Computed values

| Crystal | Space group | System | lab value | Theory | Result |
|---|---|---|---|---|---|
| tungsten molybdenum oxide (W$_{2}$MoO$_{9}$) | #65 | -0.8% [001] uniaxial strain | - | GGA-PBE | strain energy 1.813 meV atom⁻¹; axial stress under uniaxial loading (tensile positive) -4.435 GPa |
| BiSbSeTe$_{2}$ | #160 | +2.4% [0001] uniaxial strain | - | HSE06@PBE | computed bandgap 0.21 eV |
| MgHfSi$_{2}$O$_{7}$ | #5 | +3% [010] uniaxial strain | - | HSE06@PBE | computed E$_{g}$^dir 6.470 eV |
| CdHgSSe | #156 | biaxially strained by +2% in the (0001) plane | - | Stillinger-Weber (force field) | strain energy 7.019 meV atom⁻¹; mean in-plane stress σ$_{∥}$ (positive = tensile) 2.080 GPa |
| intermetallic Ru$_{7}$Co | #123 | - | - | GFN1-xTB (tight binding) | average volume per atom 13.5 Å³/atom |
| lithium fluoride (LiF$_{2}$) | - | 2D sheet | - | r²SCAN | work function 10.28 eV |
| cesium lithium iron fluoride (Cs$_{2}$LiFeF$_{6}$) | #164 | - | - | SevenNet-0 (machine-learned potential) | shear modulus (VRH average) 7.00 GPa; isotropic Young's modulus in the Voigt–Reuss–Hill (VRH) scheme 18.95 GPa; c$_{11}$ 36.04 GPa; c$_{12}$ 16.14 GPa; c$_{13}$ 7.73 GPa; c$_{33}$ 61.19 GPa |
| wurtzite CuCl | P63mc | - | volume 21.25 Å³/atom (diffraction) | PET-MAD-S 1.6+D3(BJ) (machine-learned potential) | average volume per atom 18.8 Å³/atom |